{"formula": "Pd2Au3", "sg": "#63", "xc": "r²SCAN", "remark": "metallic, and in good metals electrons carry most of the heat", "Pugh's ratio B/G": 4.14, "longitudinal speed of sound [km/s]": 3.66, "transverse speed of sound [km/s]": 1.56, "Debye sound velocity v_D [km/s]": 1.77, "characteristic Debye temperature Θ [K]": 207, "minimum lattice thermal conductivity [W/mK]": 0.58}
{"formula": "V2MnGe", "sg": "#40", "xc": "r²SCAN", "remark": "metallic, and in good metals electrons carry most of the heat", "Pugh's ratio B/G": 1.35, "longitudinal speed of sound [km/s]": 6.11, "transverse speed of sound [km/s]": 3.73, "Debye sound velocity v_D [km/s]": 4.11, "characteristic Debye temperature Θ [K]": 521, "minimum lattice thermal conductivity [W/mK]": 1.4}
{"formula": "Zr2Cu2In", "sg": "Cmmm", "xc": "r²SCAN", "remark": "metallic, and in good metals electrons carry most of the heat", "Pugh's ratio B/G": 2.18, "longitudinal speed of sound [km/s]": 4.83, "transverse speed of sound [km/s]": 2.58, "Debye sound velocity v_D [km/s]": 2.88, "characteristic Debye temperature Θ [K]": 326, "minimum lattice thermal conductivity [W/mK]": 0.81}
{"formula": "Fe3Ni4", "sg": "#71", "xc": "r²SCAN", "remark": "metallic, and in good metals electrons carry most of the heat", "Pugh's ratio B/G": 2.41, "longitudinal speed of sound [km/s]": 5.93, "transverse speed of sound [km/s]": 3.06, "Debye sound velocity v_D [km/s]": 3.43, "characteristic Debye temperature Θ [K]": 457, "minimum lattice thermal conductivity [W/mK]": 1.3}
{"formula": "CaLa2Ni6", "sg": "#191", "xc": "r²SCAN", "remark": "metallic, and in good metals electrons carry most of the heat", "Pugh's ratio B/G": 2.73, "longitudinal speed of sound [km/s]": 4.47, "transverse speed of sound [km/s]": 2.22, "Debye sound velocity v_D [km/s]": 2.49, "characteristic Debye temperature Θ [K]": 280, "minimum lattice thermal conductivity [W/mK]": 0.71}
{"formula": "Ba3AgZn2", "sg": "#123", "xc": "r²SCAN", "remark": "metallic, and in good metals electrons carry most of the heat", "Pugh's ratio B/G": 1.67, "longitudinal speed of sound [km/s]": 2.82, "transverse speed of sound [km/s]": 1.63, "Debye sound velocity v_D [km/s]": 1.81, "characteristic Debye temperature Θ [K]": 166, "minimum lattice thermal conductivity [W/mK]": 0.32}
{"formula": "Ca3PtIn5", "sg": "P-62m", "xc": "r²SCAN", "remark": "metallic, and in good metals electrons carry most of the heat", "Pugh's ratio B/G": 1.74, "longitudinal speed of sound [km/s]": 3.75, "transverse speed of sound [km/s]": 2.14, "Debye sound velocity v_D [km/s]": 2.38, "characteristic Debye temperature Θ [K]": 242, "minimum lattice thermal conductivity [W/mK]": 0.52}
{"formula": "IrPt3Ge4", "sg": "#6", "xc": "r²SCAN", "remark": "metallic, and in good metals electrons carry most of the heat", "Pugh's ratio B/G": 2.45, "longitudinal speed of sound [km/s]": 4.40, "transverse speed of sound [km/s]": 2.26, "Debye sound velocity v_D [km/s]": 2.53, "characteristic Debye temperature Θ [K]": 298, "minimum lattice thermal conductivity [W/mK]": 0.78}
{"formula": "Ti4Zn5Ga", "sg": "#12", "xc": "r²SCAN", "remark": "metallic, and in good metals electrons carry most of the heat", "Pugh's ratio B/G": 1.97, "longitudinal speed of sound [km/s]": 5.41, "transverse speed of sound [km/s]": 2.97, "Debye sound velocity v_D [km/s]": 3.31, "characteristic Debye temperature Θ [K]": 399, "minimum lattice thermal conductivity [W/mK]": 1.0}
{"formula": "Sc2MnNiGa4", "sg": "Amm2", "xc": "r²SCAN", "remark": "metallic, and in good metals electrons carry most of the heat", "Pugh's ratio B/G": 1.68, "longitudinal speed of sound [km/s]": 5.47, "transverse speed of sound [km/s]": 3.15, "Debye sound velocity v_D [km/s]": 3.50, "characteristic Debye temperature Θ [K]": 413, "minimum lattice thermal conductivity [W/mK]": 1.0}
{"formula": "C3H8N10O4", "sg": "P-1", "xc": "r2SCAN+rVV10", "Pugh's ratio B/G": 2.35, "longitudinal speed of sound [km/s]": 3.84, "transverse speed of sound [km/s]": 2.00, "Debye sound velocity v_D [km/s]": 2.24, "characteristic Debye temperature Θ [K]": 320, "minimum lattice thermal conductivity [W/mK]": 1.0}
{"formula": "Nb2MnFe3", "sg": "#194", "xc": "r²SCAN", "remark": "metallic, and in good metals electrons carry most of the heat", "Pugh's ratio B/G": 1.80, "longitudinal speed of sound [km/s]": 5.89, "transverse speed of sound [km/s]": 3.33, "Debye sound velocity v_D [km/s]": 3.70, "characteristic Debye temperature Θ [K]": 460, "minimum lattice thermal conductivity [W/mK]": 1.2}
{"formula": "YHfAu6", "sg": "#25", "xc": "r²SCAN", "remark": "metallic, and in good metals electrons carry most of the heat", "Pugh's ratio B/G": 3.32, "longitudinal speed of sound [km/s]": 3.47, "transverse speed of sound [km/s]": 1.61, "Debye sound velocity v_D [km/s]": 1.81, "characteristic Debye temperature Θ [K]": 203, "minimum lattice thermal conductivity [W/mK]": 0.53}
{"formula": "perovskite BiInO3", "sg": "#33", "xc": "r²SCAN", "Pugh's ratio B/G": 2.18, "longitudinal speed of sound [km/s]": 4.41, "transverse speed of sound [km/s]": 2.35, "Debye sound velocity v_D [km/s]": 2.63, "characteristic Debye temperature Θ [K]": 323, "minimum lattice thermal conductivity [W/mK]": 0.87}
{"formula": "La4PtTeSe2", "sg": "P2/m", "xc": "r2SCAN+rVV10", "remark": "metallic, and in good metals electrons carry most of the heat", "Pugh's ratio B/G": 2.20, "longitudinal speed of sound [km/s]": 3.83, "transverse speed of sound [km/s]": 2.04, "Debye sound velocity v_D [km/s]": 2.28, "characteristic Debye temperature Θ [K]": 219, "minimum lattice thermal conductivity [W/mK]": 0.46}
{"formula": "Zr2CoPt", "sg": "#26", "xc": "r²SCAN", "remark": "metallic, and in good metals electrons carry most of the heat", "Pugh's ratio B/G": 3.62, "longitudinal speed of sound [km/s]": 4.51, "transverse speed of sound [km/s]": 2.03, "Debye sound velocity v_D [km/s]": 2.29, "characteristic Debye temperature Θ [K]": 261, "minimum lattice thermal conductivity [W/mK]": 0.70}
{"formula": "SnTaS2", "sg": "P-6m2", "xc": "r²SCAN", "remark": "metallic, and in good metals electrons carry most of the heat", "Pugh's ratio B/G": 2.41, "longitudinal speed of sound [km/s]": 4.15, "transverse speed of sound [km/s]": 2.15, "Debye sound velocity v_D [km/s]": 2.40, "characteristic Debye temperature Θ [K]": 259, "minimum lattice thermal conductivity [W/mK]": 0.62, "experimental value": "SnTaS2 (P63/mmc): Debye temperature 229 K (polycrystal, calorimetric, T^3 term of the heat capacity)"}
{"formula": "In4Se5S", "sg": "#12", "xc": "r2SCAN+rVV10", "Pugh's ratio B/G": 1.91, "longitudinal speed of sound [km/s]": 3.77, "transverse speed of sound [km/s]": 2.09, "Debye sound velocity v_D [km/s]": 2.33, "characteristic Debye temperature Θ [K]": 237, "minimum lattice thermal conductivity [W/mK]": 0.52}
{"formula": "Bi4I", "sg": "#12", "xc": "r2SCAN+rVV10", "remark": "metallic, and in good metals electrons carry most of the heat", "Pugh's ratio B/G": 2.57, "longitudinal speed of sound [km/s]": 2.29, "transverse speed of sound [km/s]": 1.16, "Debye sound velocity v_D [km/s]": 1.30, "characteristic Debye temperature Θ [K]": 116, "minimum lattice thermal conductivity [W/mK]": 0.23}
{"formula": "Ba2PdPt2", "sg": "#71", "xc": "r²SCAN", "remark": "metallic, and in good metals electrons carry most of the heat", "Pugh's ratio B/G": 3.00, "longitudinal speed of sound [km/s]": 3.24, "transverse speed of sound [km/s]": 1.56, "Debye sound velocity v_D [km/s]": 1.75, "characteristic Debye temperature Θ [K]": 178, "minimum lattice thermal conductivity [W/mK]": 0.41}
{"formula": "TaMnNi2", "sg": "#123", "xc": "r²SCAN", "remark": "metallic, and in good metals electrons carry most of the heat", "Pugh's ratio B/G": 1.97, "longitudinal speed of sound [km/s]": 5.37, "transverse speed of sound [km/s]": 2.96, "Debye sound velocity v_D [km/s]": 3.29, "characteristic Debye temperature Θ [K]": 423, "minimum lattice thermal conductivity [W/mK]": 1.2}
{"formula": "Gd3Pd7P4", "sg": "#12", "xc": "r²SCAN", "remark": "metallic, and in good metals electrons carry most of the heat", "Pugh's ratio B/G": 2.57, "longitudinal speed of sound [km/s]": 4.73, "transverse speed of sound [km/s]": 2.40, "Debye sound velocity v_D [km/s]": 2.69, "characteristic Debye temperature Θ [K]": 312, "minimum lattice thermal conductivity [W/mK]": 0.81}
{"formula": "Ba(N3)2", "sg": "#11", "xc": "r²SCAN", "Pugh's ratio B/G": 3.12, "longitudinal speed of sound [km/s]": 4.14, "transverse speed of sound [km/s]": 1.96, "Debye sound velocity v_D [km/s]": 2.21, "characteristic Debye temperature Θ [K]": 259, "minimum lattice thermal conductivity [W/mK]": 0.70}
{"formula": "ScInTe2", "sg": "#160", "xc": "r2SCAN+rVV10", "remark": "metallic, and in good metals electrons carry most of the heat", "Pugh's ratio B/G": 1.66, "longitudinal speed of sound [km/s]": 3.38, "transverse speed of sound [km/s]": 1.96, "Debye sound velocity v_D [km/s]": 2.17, "characteristic Debye temperature Θ [K]": 207, "minimum lattice thermal conductivity [W/mK]": 0.42}